DFT results

Crystal, Symmetry, Case, Theory, Remark, Result, measured
tetragonal In2PSb, "P-4m2, #115", -, PBEsol+D3(BJ)-ATM, without LO-TO splitting, highest zone-center phonon 290 cm⁻¹, -
hexagonal InIO3, "P63, #173", -, RPBE, doubtful: it includes the strain energy of another functional's geometry, formation energy -0.10 eV per atom, -
MoW, P4/mmm, -, AM05, -, density of states within about 0.2 eV of the Fermi level 0.796 states/eV per atom; mean Fermi velocity 6.745 10⁵ m/s, -
rhombohedral Al4C3, -, biaxially strained by -3% in the (0001) plane, DFT-PBE, -, volume 11.1 Å³ per atom, unstrained Al4C3 (R-3m): volume = 11.42 Å³/atom (diffraction)